CuBC$_{4}$N$_{4}$ (space group P$\bar{4}$3m)
functional: r²SCAN+D4
remark: without LO-TO splitting
highest phonon wavenumber at q = 0 (without LO–TO splitting): 2329 1/cm

Ni2CuAl3 (space group Cmmm), at 5 GPa
functional: EAM (force field)
remark: without LO-TO splitting
highest phonon wavenumber at q = 0 (without LO–TO splitting): 342 1/cm

ordered In$_{0.25}$Ga$_{0.25}$Al$_{0.5}$N (space group P$\bar{4}$2m), at 10 GPa
functional: DFT-r2SCAN
remark: without LO-TO splitting
highest phonon wavenumber at q = 0 (without LO–TO splitting): 730 1/cm

ordered In$_{0.25}$Ga$_{0.75}$Sb$_{0.25}$As$_{0.75}$ (space group Amm2), at 0.5 GPa
functional: DFT-PBEsol
remark: without LO-TO splitting
highest phonon wavenumber at q = 0 (without LO–TO splitting): 252 1/cm

ZrTe (space group P4/nmm), -1.2% biaxial strain in the (001) plane
functional: DFT (LDA)
remark: without LO-TO splitting
highest phonon wavenumber at q = 0 (without LO–TO splitting): 194 1/cm

orthorhombic SiS$_{2}$, -3% uniaxial strain along [100]
functional: DFT (LDA)
remark: doubtful: it relaxed to a cell whose proportions differ from the given one's by over 8%; without LO-TO splitting
highest phonon wavenumber at q = 0 (without LO–TO splitting): 622 1/cm
expt.: unstrained SiS2 (bulk chain structure of edge-sharing tetrahedra, Ibam): highest zone-centre phonon 630 cm⁻¹ (Raman)

SrNiF$_{6}$ (space group R$\bar{3}$m), at 12 GPa
functional: DFT-r2SCAN
remark: without LO-TO splitting
highest phonon wavenumber at q = 0 (without LO–TO splitting): 691 1/cm

Ga$_{4}$Sn (space group C2/m)
functional: PET-OMat-S (machine-learned potential)
remark: doubtful: it relaxed to a cell whose proportions differ from the given one's by over 8%; without LO-TO splitting
highest phonon wavenumber at q = 0 (without LO–TO splitting): 171 1/cm

YSc$_{4}$GaN$_{6}$ (space group P$\bar{3}$m1)
functional: DFT-PBEsol
remark: without LO-TO splitting
highest phonon wavenumber at q = 0 (without LO–TO splitting): 636 1/cm

CuAgZnSiSe$_{4}$ (space group I$\bar{4}$)
functional: PET-MAD-S 1.6+D3(BJ) (machine-learned potential)
remark: without LO-TO splitting
highest phonon wavenumber at q = 0 (without LO–TO splitting): 399 1/cm

ordered SrNiRuSi$_{1.5}$Ge$_{0.5}$ (space group C2), +0.75% biaxial strain in the (001) plane
functional: DFT-PBEsol
remark: without LO-TO splitting
highest phonon wavenumber at q = 0 (without LO–TO splitting): 407 1/cm

YMo2B6 (space group P6/mmm)
functional: DFT-PBEsol
remark: without LO-TO splitting
highest phonon wavenumber at q = 0 (without LO–TO splitting): 919 1/cm

Y$_{6}$WO$_{12}$ (space group R$\bar{3}$), +2.4% uniaxial strain along [0001], other dimensions held
functional: DFT-PBEsol
remark: without LO-TO splitting
highest phonon wavenumber at q = 0 (without LO–TO splitting): 760 1/cm

ordered Sn$_{0.1}$Si$_{0.9}$ (space group I$\bar{4}$)
functional: DFT-r2SCAN
remark: without LO-TO splitting
highest phonon wavenumber at q = 0 (without LO–TO splitting): 505 1/cm

BaZnO$_{2}$ (space group Cmcm), at 5 GPa
functional: DFT-PBEsol
remark: without LO-TO splitting
highest phonon wavenumber at q = 0 (without LO–TO splitting): 668 1/cm

LaHF2 (space group R3m)
functional: HSE06+D3
remark: without LO-TO splitting
highest phonon wavenumber at q = 0 (without LO–TO splitting): 1309 1/cm